DFT results

We ran revPBE on columbite-type CaNb2O6 and found that its static dielectric constant is 23.1. In the lab, CaNb2O6 (Pbcn) shows a static permittivity of 22.8 (298 K, component 11, at 5-500 kHz).
When trigonal barium nickel tantalum oxide Ba3NiTa2O9 (P-3m1) (on the r2SCAN+D4 structure) is calculated with HSE06 hybrid DFT (remark: on the structure from r²SCAN+D4, of the electrons alone, at long wavelengths), the refractive index is 2.09 and the birefringence is 0.0141.
When BaMnF4 (Cmc21) is calculated with r2SCAN meta-GGA, the formation energy is -3.56 eV/atom.
When rhombohedral CsGeI3 is calculated with r²SCAN+D3, the volume is 42.8 Å³/atom. In the lab, CsGeI3 (R3m) shows a volume of 42.79 Å³/atom (293 K, diffraction).
We ran vdW-DF-cx on cubic potassium fluoride KF (Fm-3m) and found that its formation energy is -2.81 eV/atom. As measured, it has a formation enthalpy of -567 kJ/mol (298.15 K, National Bureau of Standards evaluated thermochemical data).
When monoclinic Ag3O4V is calculated with HSEsol, the formation energy is -1.15 eV/atom.
When D022 Al3Nb is calculated with optB88-vdW, the lattice constant a is 3.849 Å and the lattice constant c is 8.647 Å. In experiments on it, a = 3.841, c = 8.641 Å.
When kagome Fe3Sn2 (R-3m) is calculated with r2SCAN meta-GGA, the lattice constant a is 5.334 Å and the lattice constant c is 20.063 Å. As measured, it has a = 5.344, c = 19.845 Å (rhombohedral).
When tetragonal uranium ruthenium silicide URu2Si2 (I4/mmm) is calculated with HSE06, corrected for spin-orbit coupling, the formation energy is -1.08 eV/atom.
We ran MS2 on CsCl-type AuEr and found that its formation energy is -0.86 eV/atom.
When cubic Ni-Ta-Al compound Ni2TaAl (Fm-3m) is calculated with PET-OMat (a learned potential that was trained on PBE), at its own relaxed structure and not DFT's, the formation energy is -0.47 eV/atom.
We ran vdW-DF-cx on o-PSi and found that its lattice constant a is 3.516 Å, its lattice constant b is 20.510 Å and its lattice constant c is 13.411 Å. As measured, it has a = 3.526, b = 20.563, c = 13.666 Å (single crystal, 293 K, single-crystal X-ray diffraction, on the paper's own axes).